{"formula": "LiCrO3F", "sg": "P63mc", "xc": "r2SCAN+rVV10", "volume [A^3/atom]": 11.4}
{"formula": "CoScSi", "sg": "P-62m, #189", "xc": "r²SCAN", "volume [A^3/atom]": 14.4}
{"formula": "half-Heusler SnPtZr", "xc": "r²SCAN", "volume [A^3/atom]": 21.6}
{"formula": "MnCO3·H2O", "sg": "P21/c", "xc": "r2SCAN+U+rVV10", "volume [A^3/atom]": 8.9}
{"formula": "CuBa4O5", "sg": "Cmcm, #63", "xc": "r2SCAN+rVV10", "volume [A^3/atom]": 19.1}
{"formula": "AlInCdTe4", "sg": "I-4, #82", "xc": "HSEsol", "volume [A^3/atom]": 33.5}
{"formula": "post-perovskite NaZnF3", "sg": "Cmcm", "experimental value": "NaZnF3 (Pnma): volume 11.72 Å³/atom (293 K, diffraction)", "xc": "HSE06", "volume [A^3/atom]": 11.6}
{"formula": "Rb2SmSc2SbO8", "sg": "P-1", "xc": "r2SCAN+rVV10", "volume [A^3/atom]": 17.4}
{"formula": "alpha-mercurous molybdate", "xc": "r2SCAN+U", "volume [A^3/atom]": 16.4}
{"formula": "Co3Fe9O16", "sg": "P-4m2", "xc": "r2SCAN+U", "volume [A^3/atom]": 10.8}
{"formula": "Cs2NiAs2", "sg": "Cmcm", "xc": "r2SCAN+rVV10", "volume [A^3/atom]": 31.2}
{"formula": "AlSr2SbO6", "sg": "Cmcm, #63", "xc": "r²SCAN", "volume [A^3/atom]": 11.8}
{"formula": "PbFCl-type barium fluorochloride", "experimental value": "volume 23.25 Å³/atom (diffraction)", "xc": "HSE06", "volume [A^3/atom]": 23.6}
{"formula": "CoFe3B8", "sg": "Pm, #6", "xc": "r²SCAN", "volume [A^3/atom]": 7.1}
{"formula": "CrBeCa2N4", "sg": "I-4, #82", "xc": "r²SCAN", "volume [A^3/atom]": 11.9}
{"formula": "MnMoO4", "sg": "I41md", "experimental value": "MnMoO4 (C2/m): volume 14.23 Å³/atom (diffraction)", "xc": "r2SCAN+U", "volume [A^3/atom]": 10.8}